Computed values

When GaAl₂As₂Sb (No. 6) is calculated with DFT (PBEsol), the formation energy is -0.29 eV per atom.
When KNaLi₂Be₄SbP₃ (No. 8) is calculated with DFT (PBEsol) (remark: doubtful), the electron effective mass is 0.63 electron masses.
When Ag2GeSiSe4 (Fmm2) is calculated with hybrid DFT (HSE06), the volume is 25.2 Å³ per atom.
When CdZn₃S₂Se₂ (No. 38) is calculated with PET-OMat-S (machine-learned potential) (remark: without LO-TO splitting), the highest zone-center phonon is 285 cm⁻¹.
We ran rVV10 on TaNbO₂Br₄I₂ (No. 8) and found that its formation energy is -1.63 eV per atom.
When Ta₄AlSi (No. 97) is calculated with DFT (r2SCAN), the lattice constant a is 6.253 Å, the lattice constant c is 5.066 Å, the density is 13.06 g/cm³, the mean distance to the nearest neighbour is 2.623 Å and the mean distance from Si to its 10 nearest neighbours is 2.641 Å.
We ran GFN1-xTB (tight binding) on Al₂PAs (No. 156) and found that its lowest optical phonon at the zone centre (negative if imaginary) is 39.90 cm⁻¹.
When Mo₄Si₂CN (No. 164) is calculated with DFT (r2SCAN), the density of states within about 0.2 eV of the Fermi level is 0.797 states/eV per atom.
When Al₆P₅As (No. 21) is calculated with PET-OMAD-S (machine-learned potential) (remark: without LO-TO splitting), the highest zone-center phonon is 437 cm⁻¹.
We ran DFT (PBEsol) on CaAgAsO₄ (No. 82) and found that its electron effective mass is 0.49 electron masses.
When CuMn₂InTe₄ (No. 121) is calculated with DFT (r2SCAN), the electron effective mass is 0.62 electron masses.
When RaSr₂Se₃ (No. 164) is calculated with r2SCAN+D3(BJ)-ATM, the hole mass (harmonic mean over directions) is 0.553 m_e.
When Ti₃Cu₄ (No. 139) (-0.5% uniaxial strain along [001]) is calculated with HISS, the volume is 13.8 Å³ per atom. Measurements on unstrained Ti3Cu4 (I4/mmm) find a volume of 13.86 Å³/atom (diffraction).
When Ir₃Te₈ (No. 148) is calculated with DFT (LDA), the density of states within about 0.4 eV of the Fermi level is 0.343 states/eV per atom.
When Li₂TlPBr₆ (No. 148) is calculated with AM05, the volume is 30.0 Å³ per atom.
We ran DFT (r2SCAN) on Sn₂GeSiO₈ (No. 65) and found that its volume is 10.2 Å³ per atom.
We ran DFT (PBEsol) on SrMgO₂ (No. 129) (on the lattice of BaMgO2) and found that its mean electronic relative permittivity is 3.717, its long-wavelength refractive index (mean over directions) is 1.928 and its birefringence (extraordinary less ordinary index) is 0.064.
We ran DFT (PBEsol) on Al₄AsSb₃ (No. 156) (remark: doubtful: the gap is so narrow that the bands may be inverted) and found that its electron effective mass is 0.10 electron masses.
When BaFeCoP2 (I-4m2) is calculated with hybrid DFT (HSE06), the lowest optical phonon at the zone centre (negative if imaginary) is 100.8 cm⁻¹.
When Zr₃S₂Se₄ (No. 164) is calculated with rVV10+SOC, the lowest optical phonon at the zone centre (negative if imaginary) is 21.53 cm⁻¹.
We ran hybrid DFT (HSE06) on W₂Nb₂Si₇Ge (No. 107) and found that its volume is 14.1 Å³ per atom.
We ran DFT (PBEsol) on Cu₂CdSiS₂Te₂ (No. 42) and found that its hole mass (harmonic mean over directions) is 0.443 m_e, its shear modulus (Hill average) is 24.11 GPa, its Young's modulus (Hill average) is 64.49 GPa, its Poisson's ratio (Hill average) is 0.337, its longitudinal speed of sound in a polycrystal is 4.275 km/s and its transverse speed of sound in a polycrystal is 2.119 km/s.
We ran r2SCAN+D3(BJ) on CoAsO₄ (No. 12) (at 4 GPa) and found that its volume is 9.6 Å³ per atom.
When Sn₂PbS₂I₂ (No. 12) is calculated with hybrid DFT (HSE06), the computed band gap is 1.94 eV.
When Al₃GaN₄ (No. 8) is calculated with DFT (r2SCAN), the density is 4.029 g/cm³, the mean distance to the nearest neighbour is 1.894 Å, the lattice constant a is 11.44 Å, the lattice constant b is 3.125 Å, the lattice constant c is 5.410 Å and the β of the conventional cell is 118.2 °.
When K₂HgTe₂ (No. 139) is calculated with hybrid DFT (HSE06), the computed band gap is 2.18 eV.
When K2NiF4-type dicalcium silicate (+2% biaxial strain in the (100) plane) is calculated with rigid-ion Morse (force field), the lowest optical phonon at the zone centre (negative if imaginary) is 178.4 cm⁻¹.
We ran PET-MAD-S 1.6 (machine-learned potential) on Lu₂BiSbO₆ (No. 146) and found that its volume is 16.1 Å³ per atom.
When beta-beryllium nitride (-1.2% biaxial strain in the (0001) plane) is calculated with DFT (r2SCAN), the energy relative to the unstrained cell is 3.806 meV/atom and the mean in-plane stress, positive in tension is -7.689 GPa.
When Rb₂HOCl (No. 11) is calculated with optPBE-vdW, the volume is 24.6 Å³ per atom.
We ran DFT (LDA) on TiRhNi2 (P4/mmm) and found that its magnetic moment is 0.02 μB per atom.
When Ti2InC (R3m) is calculated with PET-OMat-S (machine-learned potential) (remark: without LO-TO splitting), the highest zone-center phonon is 630 cm⁻¹.